crystal	symmetry	case	method	theoretical lowest direct band-gap energy E_dir [eV]	experimental value
Na3AlP2	C2/c	-4.5% biaxial strain in the (001) plane	HSE06@PBE	2.711	-
TiSiC2	#156	+3% (0001) biaxial strain, out-of-plane dimension fixed	WC	1.356	-
MgZrCSe	#156	-	HSE06@PBE	1.961	-
Ge2HfN4	#6	-	HSE06@PBE	2.935	-
CdMgSSe	#156	+1.5% (11-20) biaxial strain	rSCAN	1.599	-
SnS2	-	2D sheet, strained +3% along both in-plane axes	GGA-PBEsol	1.729	-
Pb2HfSnO6	#123	-	HSE06@PBE	3.586	-
PtS2	-	2D sheet	HSE	2.737	-
InAl3N4	Pm	+3% biaxial strain in the (001) plane	HSE06@PBE	3.004	-
Cu2Ti3TeP6O24	#146	-	GGA-PBEsol	0.648	-
anatase-type ZrO2	I41/amd	-	HSE06@PBE	6.122	ZrO2 (monoclinic, P21/c): smallest direct gap 5.3 eV (electron energy loss spectroscopy)
ordered Hf0.5Ti0.5Se2	-	2D sheet, constrained to the HfZrSe4 lattice	r²SCAN	0.384	-
CaCd2P2	P-3m1	+1.6% uniaxial strain along [11-20], other dimensions held	GGA-PBEsol	0.801	unstrained CaCd2P2 (P-3m1): band gap 1.58 eV (powder, photoluminescence)
ordered GaP0.5As0.5	#8	-	HSE06@PBE	1.592	GaP0.5As0.5 (alloy, F-43m): smallest direct gap 2.04 eV (polycrystal, 1e+17 carriers per cm³, 300 K, electroreflectance)
2H-WSe2	-	at 6 GPa	GGA-PBE	1.494	WSe2 (2H, P63/mmc) at ambient pressure: smallest direct gap 1.73 eV
InAlPCl	#160	-	PBE+D3(BJ)	1.373	-
tetragonal HfO2	-	uniaxial strain ∥ [001]: -0.5%	GLLB-SC	7.871	unstrained HfO2 (phase not stated): smallest direct gap 5.9 eV
SnHf3O8	#156	-	HSE06@PBE	5.628	-
ordered InSe0.5S0.5	#164	-	LAK	1.339	-
ZrSSe	-	2D sheet, constrained to the PtSSe lattice	HSEsol	1.922	-
As2O3	-	2D sheet	HSE	5.645	-
CaMgNH	#109	-0.75% (100) biaxial strain	r2SCAN0	3.757	-
MgZnGe2O6	#8	-	GGA-PBEsol	0.527	-
Sn2Si3Ge5	I-4m2	-	HSE	0.680	-
Ga2AlP3	#156	uniaxial strain ∥ [1-100]: -2.4%	DFT-LDA	1.656	-
InGa2AlO6	#146	-	r2SCAN+D4	3.531	-
Si3Ge2Sn	Imm2	-2.4% uniaxial strain along [100]	DFT-LDA	0.217	-
C	Ia-3	-	GW (G0W0 from PBE)	3.694	C (Fd-3m): smallest direct gap 7.3 eV (ultraviolet reflectance with Kramers-Kronig analysis)
demicheleite-(I) (BiSI)	#62	uniaxial strain ∥ [100]: -1.5%	HSE06@PBE	2.509	unstrained BiSI (Pnma): smallest direct gap 1.63 eV (room-temperature photoluminescence peak)
Ga2InAl2N5	R3m	+2% biaxial strain in the (0001) plane, other dimensions held	GGA-PBE	1.704	-
PbGeSSe	#26	-	HSE06@PBE	1.353	-
YLuAl2O6	#164	uniaxial strain ∥ [0001]: +3.6%	r²SCAN	4.582	-